Simulation summary

We ran HSE06 hybrid DFT on Hf2TiW3C2 (space group P3m1, trigonal) and found that its calculated band gap is 0.00 eV.
We ran rev-vdW-DF2 on GaBN2 (space group Aem2, orthorhombic) and found that its calculated band gap is 2.57 eV.
When NiGeF4 (space group C2/c, monoclinic) (at 3 GPa) is calculated with HSE06 hybrid DFT, the calculated band gap is 4.59 eV.
We ran r2SCAN meta-GGA on Hf2Te (space group C2/m, monoclinic) (+3% biaxial strain in the (001) plane) and found that its calculated band gap is 0.00 eV.
When Ca2Cu2Cr2TeS5 (space group Pm, monoclinic) is calculated with GW (G0W0 from r2SCAN), the calculated band gap is 1.28 eV.
We ran HSE06 hybrid DFT on TiZrBi (space group P4/nmm) (on the lattice of ScZrBi) and found that its calculated band gap is 0.00 eV.
When TiPt2S5Se (space group Cm, monoclinic) (+1.5% uniaxial strain along [100]) is calculated with GLLB-SC, the calculated band gap is 1.11 eV.
We ran RS-DDH on orthorhombic SiS2 (-3% biaxial strain in the (010) plane) and found that its calculated band gap is 4.60 eV.
We ran evGW0@r2SCAN on HgI (space group I4/mmm, tetragonal) (-1% biaxial strain in the (001) plane) and found that its calculated band gap is 2.99 eV. When HgI (I4/mmm) is measured, the band gap is 2.37 eV (at 300 K, by optical absorption, on a single crystal).
When Ag3Cu5 (space group P2/m, monoclinic) is calculated with HLE17, the calculated band gap is 0.00 eV.
When NbMo3Se6Te2 (space group P3m1, trigonal) (+1.6% biaxial strain in the (0001) plane, other dimensions held) is calculated with HSE06+D3(BJ), the calculated band gap is 0.00 eV.
We ran HSE06 hybrid DFT on TlAuCdS2 (space group P2/c, monoclinic) (on the lattice of TlAgCdS2) and found that its calculated band gap is 1.49 eV.
We ran DFT-LDA on a 2D sheet of PbFBr (on the lattice of PbFI) and found that its calculated band gap is 2.80 eV.
When LiLa2FeO6 (space group R-3, rhombohedral) (-0.75% uniaxial strain along [0001]) is calculated with HISS (remark: not the ground state), the calculated band gap is 2.96 eV.
We ran AM05 on Ni7Pb (space group P-6m2, hexagonal) and found that its calculated band gap is 0.00 eV.
We ran HSE06 hybrid DFT on Rb2SnPbAsBi (space group P3m1) (P3m1 order with 50% unlike pairs) and found that its calculated band gap is 0.27 eV.